Computed values

DFT (r2SCAN) run on monoclinic CaLaAgSe3 (calcium lanthanum silver selenide) in P21/m, #11 finished: atomic volume = 27.1 A^3/atom
PET-OMat-S (machine-learned potential) run on tetragonal Ba2RhAgN (barium rhodium silver nitride) in P4/mmm, #123 finished: atomic volume = 26.1 A^3/atom
DFT (r2SCAN) run on Al2B3As3Sb2 in Imm2 finished: atomic volume = 19.2 A^3/atom
DFT (r2SCAN) run on cubic AgSbTe2 in Fd-3m, #227 finished: atomic volume = 28.3 A^3/atom [observed: AgSbTe2 (P4/mmm): volume = 27.91 Å³/atom (293 K, diffraction)]